Simulation summary

alpha-PbO (P4/nmm), (110) plane strained biaxially by +1.5% by optB88-vdW => computed band gap 1.47 eV; vs lab value: unstrained PbO (litharge (α, tetragonal), P4/nmm): band gap 1.9 eV
AgCaSCl (R3m) by r²SCAN+rVV10 => computed band gap 2.10 eV
Al$_3$GaN$_4$ (Pm) by HSE06 => computed band gap 4.96 eV; vs lab value: Al3GaN4 (alloy, P63mc): band gap 5.2 eV (film, doped, 295 K, photoluminescence)
SbPSSe$_2$ (Cm) by MS1 => computed band gap 0.38 eV